How well do first-principles methods describe Lu2Co17 (P63/mmc)?

Density: calculated: DFT-r2SCAN 9.61 g/cm³ | experiment: 9.41 g/cm³ (Th2Ni17 type); 9.29 g/cm³ (Th2Ni17 type, X-ray density)
Net moment: calculated: DFT-r2SCAN 1.502 μB/atom | experiment: 1.44 μB (saturation moment per atom); 1.45 μB (saturation moment per atom, Th2Ni17 type, 4.2 K); 1.453 μB (saturation moment per atom, saturation magnetisation)